1. trigonal Mg1 O2 Tl2 (P-3m1): HSE06 theoretical Eg 1.6 eV
2. tetragonal Mg2 Se4 Si1 (I-4): r²SCAN+rVV10 theoretical Eg 2.8 eV
3. trigonal As2 Mn1 Sr1 Zn1 (P-3m1): r²SCAN+rVV10 theoretical Eg 0.3 eV
4. InReO4 (I41/a): HSE06 theoretical Eg 2.6 eV
5. rhombohedral H4 I7 N1 (R3m), no spin: r²SCAN theoretical Eg 1.5 eV
6. LiSmS2 (R-3m): HSE06 (remark: 4f levels left out) theoretical Eg 2.6 eV
7. monoclinic Cu3 K1 S2 (C2/m): DD-r²SCANH with spin-orbit coupling theoretical Eg 1.7 eV [experiment: band gap 1.46 eV (powder, UV-vis absorption)]
8. tetragonal La1 Li1 O4 Si1 (I-4): HSE06 theoretical Eg 6.7 eV
9. orthorhombic Ca1 Ge1 Mn1 (Amm2): r²SCAN theoretical Eg 0.0 eV
10. rhombohedral Ba2 Nb1 O6 Tl1 (R-3): HSE06 theoretical Eg 3.7 eV
11. LiZn2AlS4 (Pmn21): G0W0 with spin-orbit coupling theoretical Eg 4.8 eV
12. HgAuI3 (Cc): HSE06 theoretical Eg 2.5 eV
13. CaCu5-type LaNi5 (P6/mmm): PBEsol theoretical Eg 0.0 eV [experiment: band gap 0 eV (a metal, no gap)]
14. rhombohedral Ba1 O6 Os1 Rb2 (R-3): HSE06 theoretical Eg 2.2 eV
15. orthorhombic As2 K2 Pt1 (Pnma): HSE06 theoretical Eg 1.9 eV
16. CaHBr (P4/nmm): HSE06 theoretical Eg 5.2 eV
17. tetragonal Ga2 In1 K1 Rb1 (I4/mmm): HSE06 theoretical Eg 0.5 eV
18. orthorhombic Ag1 Cs1 O1 (Cmcm): DD-r²SCANH with spin-orbit coupling theoretical Eg 3.5 eV
19. trigonal Bi2 Hg3 Te6 (P31m): HSE06 theoretical Eg 1.2 eV
20. perovskite NaSbO3 (Pnma): DD-r²SCANH with spin-orbit coupling theoretical Eg 4.3 eV [experiment: NaSbO3 (ilmenite, R-3): band gap 3.6 eV]
21. cubic Na1 O2 Sc1 (Fd-3m): HSE06 theoretical Eg 5.4 eV
22. orthorhombic S3 Y2 (Pnma): HSE06 theoretical Eg 1.4 eV [experiment: S3 Y2 (monoclinic, P21/m): band gap 2.58 eV]
23. orthorhombic Co4 Cr16 O39 (Pmm2): r²SCAN+U theoretical Eg 0.0 eV
24. hexagonal Cs2 F6 Si1 (P63mc): DD-r²SCANH with spin-orbit coupling theoretical Eg 13.1 eV